{"compound": "ThCr2Si2-type Co2SrP2", "method": "DFT-PBE", "ρ [g/cm^3]": 5.337, "nearest-neighbor distance averaged over all atoms [Å]": 2.411, "unit-cell parameter a [Å]": 3.789, "c [Å]": 11.59, "average distance from the Sr site to its 22 nearest neighbors [Å]": 3.480, "experiment": "a = 3.794, c = 11.612 Å (uncollapsed tetragonal ThCr2Si2-type, 300 K, single crystal XRD)"}
{"compound": "Pd4SrBaSb4", "space_group": "C2/m", "method": "DFT-r2SCAN", "remark": "doubtful: it includes the strain energy of another functional's geometry", "E_form [eV per atom]": -0.84}
{"compound": "potassium aluminum tetrafluoride (KAlF4)", "space_group": "Cmmm", "method": "HSE06@PBE", "calculated lowest direct bandgap [eV]": 8.972}
{"compound": "ZnCdTe2", "space_group": "P3m1", "system": "(0001)-plane biaxial strain: -1%", "method": "PET-MAD-S 1.6 (machine-learned potential)", "ΔE vs. the undeformed cell [meV/atom]": 1.520, "average in-plane normal stress (+ tensile, − compressive) [GPa]": -0.787}